trigonal La$_2$Pt$_2$SbP (space group P3m1, no. 156), P$_{Pt}^{×}$ center (next to 3 Sb), calculated in a cell of 24 atoms by DFT (r2SCAN) → mean outward relaxation of the nearest neighbours around the defect 0.096 Å, maximum change in position of a host atom 0.159 Å
monoclinic InAl$_2$P$_2$As(010) (space group Cm, no. 8), 8.0 Å thick by MVS → calculated minimum direct band gap 2.260 eV
tetragonal NpOSe (space group P4/nmm, no. 129), V$_{Se}^{×}$ center, calculated in a cell of 24 atoms by PBEsol+SOC → total spin moment m$_s$ of the cell 23.22 μ_B, maximum site-projected spin moment 3.008 μ_B, maximum magnitude of the site-projected orbital moment 2.798 μ_B
V3AsN (space group Cmcm), C substituting for N, 1 in 6 by mBEEF → density of states within about 0.4 eV of the Fermi energy 0.783 states/eV per atom
monoclinic Pd$_2$Cu$_3$ (space group C2/m, no. 12), V$_{Cu}^{×}$ center (site 1 of 2), supercell size: 30 atoms, chemical potential limit: Cu-rich by SevenNet-l3i5 (machine-learned potential) → formation energy 0.94 eV
hexagonal dihafnium sulfide (space group P6$_3$/mmc, no. 194), In$_{Hf}$ center, 1 in every 16 substituted by DFT (LDA) → density of states within about 0.4 eV of the Fermi energy 0.421 states/eV per atom
HfNi2Si2 (space group I4/mmm), Cu substituting for Ni, 25% Cu by DFT (r2SCAN) → density of states within about 0.4 eV of the Fermi energy 0.413 states/eV per atom
Cs2TaSI5 (space group I4mm), Br substituting for S, 1 in 4 by PBEsol+SOC (remark: doubtful: the moment doesn't fit the electron count, so bands are partly filled on this k-mesh) → total spin moment m$_s$ of the cell 0.508 μ_B, maximum site-projected spin moment 0.362 μ_B, maximum magnitude of the site-projected orbital moment 0.119 μ_B
CsK2At3 (space group P-3m1), (10-10) surface, 9.0 Å film by hybrid DFT (HSE06) → ionization energy 5.10 eV
CaPt2AlGe (space group P4/nmm), (100) surface, 8.2 Å film by DFT (r2SCAN) → surface energy per unit area 1.11 J/m^2
monoclinic W$_5$Mo(110) (space group C2/m, no. 12), 6.0 Å thick by optB88-vdW → WF 4.34 eV
cubic BaPdSn(001) (space group P2$_1$3, no. 198), 10.6 Å thick by DFT (r2SCAN) → density of states within about 0.2 eV of the Fermi energy 0.584 states/eV per atom
monoclinic Co$_2$Ni$_3$ (space group C2/m, no. 12) by DFT-PBEsol → ΔH$_f$ 0.00 eV/atom
tetragonal U$_2$PtC$_2$ (space group I4/mmm, no. 139) by DFT (LDA) → net spin moment 0.43 μ_B/atom
tetragonal Ti$_2$FePt(110) (space group P4/mmm, no. 123), 8.1 Å thick by DFT-PBEsol → WF 4.36 eV
orthorhombic Al$_4$PAsSb$_2$ (space group Amm2, no. 38), Al$_{Sb}^{×}$ center, 48-atom simulation cell, with respect to the elemental phases by DFT (r2SCAN) (remark: doubtful) → formation energy 2.64 eV
MnFeAl (space group I4mm), (100) surface, 9.3 Å film by DFT-PBEsol (remark: doubtful) → calculated electronic band gap 0.00 eV
rhombohedral silicon phosphide (space group R$\bar{3}$m, no. 166) by HSE06+D3 → calculated minimum direct band gap 2.864 eV [observed: SiP (Cmc21): band gap 1.71 eV]
YSeF (space group P4/nmm), (100) surface, 11.5 Å film by DFT-PBEsol → ionization energy 5.19 eV
tetragonal K$_2$MgCl$_2$I$_2$ (space group I4/mmm, no. 139), Te$_{Cl}$ center, 1 in every 10 substituted by optB86b-vdW (remark: doubtful: it includes the strain energy of another functional's geometry) → energy of substitution 3.73 eV
orthorhombic Si$_4$C$_3$Ge (space group Amm2, no. 38), P$_{Ge}$ center, 1 in every 4 substituted by MS2 (remark: doubtful: it includes the strain energy of another functional's geometry) → energy of substitution -1.84 eV
orthorhombic Sc$_4$Cu$_4$Al$_4$InSn$_3$ (space group Immm, no. 71) by MACE-MPA-0 (machine-learned potential) → atomic volume 18.0 A^3/atom
tetragonal Cu$_2$MnSiSe$_4$ (space group I$\bar{4}$2m, no. 121), Li$_{i}^{×}$ center, calculated in a cell of 32 atoms by DFT-PBEsol → total spin moment m$_s$ of the cell 19 μ_B, maximum site-projected spin moment 4.043 μ_B
triclinic PdFe$_4$Ni$_2$ (space group P$\bar{1}$, no. 2) by MACE-MPA-0 (machine-learned potential) → Voigt–Reuss–Hill shear modulus 52.09 GPa, VRH Young's modulus 140.3 GPa, highest phonon frequency at q = 0 for the cell used in the calculation 219.7 cm^-1, Poisson's ratio ν$_H$ in the Hill approximation 0.347, polycrystalline longitudinal sound velocity 5.074 km/s, shear sound speed (polycrystalline) 2.456 km/s